| crystal | space group | system | functional | result | measured |
|---|---|---|---|---|---|
| hexagonal AuSrSi | P-6m2 | - | BEEF-vdW | average volume per atom 25.2 A^3/atom | - |
| tetragonal Ga2AuAgTe4 | I-4 | - | DFT-r2SCAN | formation enthalpy -0.30 eV per atom | - |
| monoclinic ordered Sr1.25Ca0.75Si | Pm | - | DFT-r2SCAN | formation enthalpy -0.52 eV per atom | - |
| ScSCl | Pmmn | - | rev-vdW-DF2 | D_calc 2.71 g cm⁻³; energy above the convex hull of competing phases 0 meV/atom | - |
| Ba2CaI3Cl3 | P31m | - | r2SCAN+rVV10, for one domain at 0 K | magnitude of the longitudinal piezoelectric coefficient d33 along c 6.7 pC/N | - |
| Zr2NH2 | P-3m1 | - | DFT-r2SCAN | electron-phonon resistivity at 300 K 17.7 μΩ·cm | - |
| chalcopyrite-type copper iron selenide | - | - | DFT-HSE06 | theoretical minimum vertical gap between the valence and conduction bands 1.51 eV | - |
| triclinic SrGeO3 (strontium germanate) | P-1 | - | r2SCAN+rVV10 | formation enthalpy -2.54 eV per atom | - |
| monoclinic In2O6C4 | C2/m | - | r2SCAN+rVV10 | magnetic moment 0.00 μ_B/atom | - |
| monoclinic ThOCl2 | P21/m | - | r2SCAN+rVV10 | D_calc 6.19 g cm⁻³; energy above the convex hull of competing phases -23 meV/atom; cohesive energy (E_coh) 6.19 eV per atom | - |
| orthorhombic Re4NdSi2 | Cmmm | - | DFT-r2SCAN | D_calc 13.14 g cm⁻³; energy above the convex hull of competing phases 15 meV/atom; Fermi-level density of states 0.65 per eV per atom | - |
| pyrite-type zinc difluoride | - | - | DFT-r2SCAN | modulus of rigidity 49 GPa; modulus of elasticity in tension 130 GPa | ZnF2 (rutile, P42/mnm): shear modulus 39.37 GPa (296 K, Hill average from single-crystal elastic constants, ultrasonic pulse) |
| tetragonal PbTl4RhPr | P4/mmm | - | DFT-PBEsol | mean linear thermal expansion coefficient at 300 K (full QHA, PBEsol) 19.3 ×10⁻⁶ K⁻¹; PBEsol share of the thermal expansion from γ > 0 modes offset by γ < 0 modes at 300 K 0.0 % | - |
| monoclinic VScSr2O6 | C2/m | - | DFT-r2SCAN | magnetic moment 0.00 μ_B/atom | - |
| cubic Bi12Os4Ba | Im-3 | - | DFT-r2SCAN | average volume per atom 27.6 A^3/atom | - |
| Li2AgCd | Fm-3m | - | r2SCAN with the coupling to phonons | linear specific heat coefficient at the r2SCAN level 4.66 mJ/(mol K²) | - |
| orthorhombic KNa2B3F12 | C222 | - | r2SCAN+rVV10 | D_calc 2.16 g cm⁻³; energy above the convex hull of competing phases 39 meV/atom; cohesive energy (E_coh) 5.01 eV per atom | - |
| rhombohedral HgCuLuSe3 | R3m | - | DFT-PBE | D_calc 7.40 g cm⁻³; energy above the convex hull of competing phases 45 meV/atom; cohesive energy (E_coh) 3.43 eV per atom | - |
| PdCd2 | P4/mmm | - | DFT-r2SCAN | average volume per atom 21.6 A^3/atom | - |
| ThSi2 | P6/mmm | - | PBEsol, fully quasi-harmonic | mean linear thermal expansion coefficient at 300 K (full QHA, PBEsol) 11.3 ×10⁻⁶ K⁻¹ | - |
| tetragonal H3O5Re | P41 | - | r2SCAN+rVV10 | D_calc 4.48 g cm⁻³; energy above the convex hull of competing phases -2 meV/atom; cohesive energy (E_coh) 4.63 eV per atom | - |
| LiBa5Au | P-6m2 | - | DFT-r2SCAN | D_calc 4.09 g cm⁻³; cohesive energy (E_coh) 2.44 eV per atom; Fermi-level density of states 0.64 per eV per atom | - |
| beta-magnesium silicide | - | - | DFT-HSE06 | theoretical minimum vertical gap between the valence and conduction bands 2.54 eV | smallest direct gap 2.17 eV (roughly, at 77 K, by reflectivity) |
| monoclinic wolframite scandium niobate | - | - | DFT-r2SCAN | D_calc 4.80 g cm⁻³; energy above the convex hull of competing phases -54 meV/atom; cohesive energy (E_coh) 7.00 eV per atom | - |
| BaMgAl2Si | I4mm | - | DFT-PBEsol | formation enthalpy -0.22 eV per atom | - |
| AlTi2C MAX phase | P63/mmc | - | phonons alone in r2SCAN, at 300 K | electron mean free path λ at 300 K (r2SCAN) 15.6 nm | - |
| rhombohedral In2Hg3Se6 | R3 | - | r2SCAN+rVV10 | hole effective mass in the heaviest direction 2.32 m0; splitting between the top two valence bands at the VBM 0.01 eV; closest approach in energy of the next band to the lowest conduction band in the vicinity of the CBM 1.38 eV; minimum energy spacing between the highest and second-highest valence bands near the band edge 0.00 eV; splitting between the spin-up and spin-down conduction band minima 0.00 eV; energy separation between the VBM and the opposite-spin valence band edge 0.00 eV | - |
| tetragonal CsOCN (cesium cyanate) | P4mm | window: 50 400 | DFT-r2SCAN | position of the strongest Raman peak between 50 and 400 cm⁻¹ 81 cm⁻¹; Raman scattering efficiency of the strongest peak in the 50–400 cm⁻¹ range 381.1 10⁻⁹ per cm and steradian; differential Raman cross-section per unit volume summed over all non-LO lines between 50 and 400 cm⁻¹ 592.8 10⁻⁹ per cm and steradian; area of the most intense Raman band in the 50–400 cm⁻¹ range as a percentage of the full-spectrum area 58 %; maximum phonon frequency ω_max at the Gamma point (no NAC) 2210 cm⁻¹ | - |
| orthorhombic CuCsSe | Cmcm | - | DFT-r2SCAN | D_calc 4.39 g cm⁻³; energy above the convex hull of competing phases 65 meV/atom; cohesive energy (E_coh) 3.16 eV per atom | - |
| hexagonal AlSrSi | P-6m2 | - | DFT-r2SCAN | average volume per atom 24.9 A^3/atom | - |
| cubic hafnium dihydride | - | - | DFT-r2SCAN | theoretical VBM–CBM gap 0.00 eV | - |
| chalcopyrite LiInS2 | I-42d | - | r2SCAN, Reuss's bound at 300 K | bulk modulus (Reuss bound) at 300 K calculated with r²SCAN 38 GPa | - |